DFT results

compound	symmetry	system	method	remark	E_form [eV per atom]	experiment
rock salt ThN	-	-	r2SCAN	-	-1.74	formation enthalpy -93.5 kcal/mol, or -2.03 eV/atom (single crystal, 298 K)
CdHgPCl	R3m	2D sheet, 1 layer	PET-MAD-S 1.6+D3(BJ) (machine-learned potential)	-	-0.31	-
Ta2NbC3	P-3m1	-	MACE-MPA-0 (machine-learned potential)	-	-0.61	-
Sr2ZrTiO6	I4/m	-	PBEsol	-	-3.31	-
HfPdBi	I4mm	-	PET-OMat-S (machine-learned potential)	-	-0.32	-
HfTiO4	P21	-	AM05	doubtful: it includes the strain energy of another functional's geometry	-3.32	HfTiO4 (orthorhombic alpha-PbO2 type, disordered, Pbcn): formation enthalpy -2034 kJ/mol (powder, 298 K, oxide-melt solution calorimetry with tabulated oxide enthalpies)
WSSe	C2/m	-	rev-vdW-DF2	-	-0.77	-
WPtTe4	P2_1/m	-	PBE	doubtful: it includes the strain energy of another functional's geometry	-0.08	-
PtAuGe8	C222	-	PBE	doubtful: it includes the strain energy of another functional's geometry	0.02	-
ScInAlN3	Cc	-	PET-OMAD-S (machine-learned potential)	-	-1.08	-
Cr2PAs	Pmn2_1	-	PBE	doubtful: it includes the strain energy of another functional's geometry	-0.28	-
W3S5Se	Cm	2D sheet, 1 layer	PBE+D3(BJ)	-	-0.80	-
Mg4Ir10CoNiB4	P4/m	-	PET-OMat-S (machine-learned potential)	-	-0.38	-
Ti2S3Se	Cm	2D sheet, 1 layer	LDA	-	-1.25	-
orthorhombic NaO4Cl	-	-	PW91	doubtful: it includes the strain energy of another functional's geometry	-0.46	formation enthalpy -383 kJ/mol (298 K)
CsKGeF6	P3m1	-	PBEsol	-	-2.78	-
NaGaGe2O6 pyroxene	-	-	PBEsol	-	-1.86	-
IrRu2Fe6Ni3	Cmmm	-	PBEsol	-	0.13	-
CsTiICl2	P4/mmm	-	PBEsol	-	-1.47	-
K3NaTe2	P-4m2	-	PBE	-	-0.98	-
PbCdSeTe	R3m	-	PBE	-	-0.42	-
MgZn3S4	P-43m	-	MACE-MPA-0 (machine-learned potential)	-	-0.96	-
Fe2Co3Ni3	P4mm	-	PBE	doubtful: it includes the strain energy of another functional's geometry	-0.04	-
BaSi2	I4_1/amd	-	optB88-vdW	doubtful: it includes the strain energy of another functional's geometry	-0.35	BaSi2 (Pnma): formation enthalpy -36.6 kcal/mol (298 K)
Sn2GeSi5	P1	-	PET-OMAD-S (machine-learned potential)	-	0.10	-
Pb6S5Se	C2/m	-	PET-OMat-S (machine-learned potential)	-	-0.55	-
SnSi5Ge6	P-4m2	-	PBE	-	0.06	-
WCrGe2Si2	Amm2	-	MACE-MPA-0 (machine-learned potential)	-	-0.09	-
Mo4Se7S	R3m	-	LAK	doubtful: it includes the strain energy of another functional's geometry	-0.68	-
Ga8P7Sb	Cm	-	PBE+D3(BJ)	-	-0.32	-
GaAlO3	Cm	-	LAK	doubtful: it includes the strain energy of another functional's geometry	-2.75	-
Ga3As2Sb	Imm2	-	PBEsol	-	-0.24	-